First-principles data

Formula  Space group  System  Theory  Remark  Result  observed
AuSbSSe  R3m  at 1 GPa  PBE+D3  -  mean atomic volume 27.6 Å^3/atom  -
AlVO2Se2  #187  -  LDA+U  -  calculated energy band gap 0.00 eV  -
zincblende indium phosphide  #216  -  DFT (PBE)  -  mean atomic volume 26.5 Å^3/atom  volume 25.27 Å³/atom (diffraction)
In3PAs2  P3m1  -  DFT (PBEsol)  -  mean atomic volume 27.2 Å^3/atom  -
HfTiTaN3  P3m1  -  DFT (PBE)  doubtful: it includes the strain energy of another functional's geometry  formation energy per atom -1.42 eV per atom  -
Pb2ZrTiO6  I4mm  -  DFT (PBEsol)  -  formation energy per atom -2.47 eV per atom  -
ZrHf2O6  #21  -  MACE-MPA-0 (machine-learned potential)  -  lowest zone-center optical phonon frequency (negative if imaginary) -35.04 1/cm  -
Fe7Ni  #229  +1.6% (111) biaxial strain  DFT (PBE)  -  density of states N(E) averaged over approximately EF ± 0.2 eV 0.886 states/eV per atom; spin polarization P close to the Fermi level -28.84 %; largest single-site spin moment (m_max) 2.660 Bohr magnetons; total energy per atom referenced to zero strain 5.206 meV per atom; ⟨σ∥⟩ (tension positive) 4.918 GPa  -
TaNb2B2  P4/mbm  -  PET-OMAD-S (machine-learned potential)  -  mean atomic volume 12.5 Å^3/atom  -
KMgAs  #129  +3% (100) biaxial strain  DFT (PBE)  -  lattice parameter c 8.105 Å; mass density 2.651 g/cm³; average distance from each atom to its closest neighbor 2.992 Å; smallest first-neighbour distance of potassium 3.528 Å; distance from potassium to the furthest atom in its first coordination sphere 3.760 Å; strain perpendicular to the (100) plane -0.913 %  unstrained KMgAs (P4/nmm): a = 4.546, c = 7.716 Å
SrYbMg4Bi4  #12  -  SevenNet-0 (machine-learned potential)  -  B0 29 GPa  -
GeS  -  sheet  optB88-vdW  doubtful: it relaxed to a cell whose proportions differ from the given one's by over 8%  CBM depth below vacuum 3.48 eV  -
silver tellurite  #28  -  rev-vdW-DF2  -  formation energy per atom -0.61 eV per atom  -
K2BiNbO6  #123  lattice fixed to that of K2TaNbO6  DFT (PBEsol)  -  density of states N(E) averaged over approximately EF ± 0.2 eV 0.054 states/eV per atom  -
Cu2ZnZrS4  #121  -  optB88-vdW  doubtful  me* 0.73 m_0  -
MgCd2S2Se  P3m1  -  DFT (PBE)  without LO-TO splitting  maximum zone-center phonon frequency (no LO-TO splitting) 345 1/cm  -
Sb2Te3  R-3m  -1% biaxial strain in the (0001) plane  PBE+D3(BJ)  -  lowest zone-center optical phonon frequency (negative if imaginary) 52.04 1/cm  -
RuCo2Cu  #8  (100) plane strained biaxially by +3%, remaining dimensions unchanged  DFT (PBEsol)  -  density of states N(E) averaged over approximately EF ± 0.2 eV 1.309 states/eV per atom; average electron speed at the Fermi level 2.187 10⁵ m/s; spin polarization P close to the Fermi level -34.43 %; largest single-site spin moment (m_max) 1.735 Bohr magnetons  -
In2ScAlN4  #6  -  DFT-LDA  -  me* 0.19 m_0  -
Cd4SnSeTe4  #160  -  PET-OMAD-S (machine-learned potential)  -  B0 51 GPa  -
CdSnO2  P21/m  at 2 GPa  r2SCAN meta-GGA  -  directionally averaged hole effective mass (harmonic mean) 0.832 m_0  -
In2AlP2As  #156  -  GFN1-xTB (tight binding)  -  B0 62 GPa  -
HgMn2SSe2  #44  -  MACE-MPA-0 (machine-learned potential)  -  VRH shear modulus G 10.45 GPa; Hill Young's modulus EH 28.85 GPa  -
MnCoB2  #31  +1.2% [001] uniaxial strain  DFT (PBE)  -  mean atomic volume 8.1 Å^3/atom  -